Computed values

MACE-MPA-0 (machine-learned potential) run on wurtzite CdSe (space group P63mc), uniaxial strain ε = -1.5% along [0001] finished: V/N = 30.1 Å³/atom; vs experiment: unstrained CdSe (P63mc): volume 28.05 Å³/atom (diffraction)
PBE run on ordered Cd0.5Zn0.5Te (space group P3m1), +1% biaxial strain in (0001), no Poisson relaxation finished: hole effective mass (harmonic mean over directions) = 0.173 m_e, elastic strain energy = 1.570 meV per atom, average in-plane stress (tensile positive) = 0.855 GPa
PET-OMAD-S (machine-learned potential) run on Si2CGe (space group P-4m2), (001) in-plane biaxial strain of -2% (remark: without LO-TO splitting) finished: ω_max(Γ) = 658 1/cm
SevenNet-l3i5 (machine-learned potential) run on WC (space group Cmcm), -3.6% uniaxial strain along [100] finished: V/N = 10.9 Å³/atom; vs experiment: unstrained WC (P-6m2): volume 10.38 Å³/atom (diffraction)
PBEsol run on ordered Sn0.2Si0.8C (space group I-4m2), under 15 GPa pressure finished: frequency of the lowest Γ-point optical mode (negative values denote imaginary frequencies) = 137.2 1/cm
PET-OMAD-S (machine-learned potential) run on ordered CsGeCl1.5Br1.5 (space group P-4m2) finished: V/N = 30.6 Å³/atom
PBE run on SnMoTeO8 (space group P3m1) finished: electron band mass = 0.50 m_e
GFN1-xTB (tight binding) run on Si4Ge3C (space group P-43m), uniaxial strain ε = +2% along [111] finished: V/N = 19.7 Å³/atom
PBEsol run on Al2NP (space group R3m) (remark: doubtful: the k-mesh, or the interpolation on it, may be too coarse) finished: Hill-averaged shear modulus GH = 37.05 GPa, E_VRH = 98.87 GPa, elastic stiffness c11 = 127.5 GPa, elastic stiffness c12 = 54.94 GPa, elastic stiffness c13 = 83.21 GPa, elastic stiffness c33 = 271.9 GPa
PET-OMat-S (machine-learned potential) run on Mn3Co3AsP2 (space group P-6) finished: B0 = 162 GPa
PBE+D3(BJ) run on ordered W0.25Mo0.75Se1.75Te0.25 (space group P3m1) finished: V/N = 20.3 Å³/atom
r2SCAN run on TiSi3O8 (space group P3) (remark: doubtful: it includes the strain energy of another functional's geometry) finished: ΔHf = -3.06 eV atom⁻¹
PBEsol run on LiMgAuSn (space group F-43m), same cell size and shape as LiMgPdSn (remark: without LO-TO splitting) finished: ω_max(Γ) = 338 1/cm
r2SCAN run on ordered InGa0.5Al0.5O3 (space group P-6m2) finished: electron band mass = 0.25 m_e
PBE+U run on Cs2Mn3TiF12 (space group R-3m) finished: V/N = 18.3 Å³/atom
PBE run on ZrGeO4 (space group P21) finished: B0 = 177 GPa; vs experiment: ZrGeO4 (I41/a): bulk modulus 238 GPa (high-pressure angle-dispersive powder X-ray diffraction)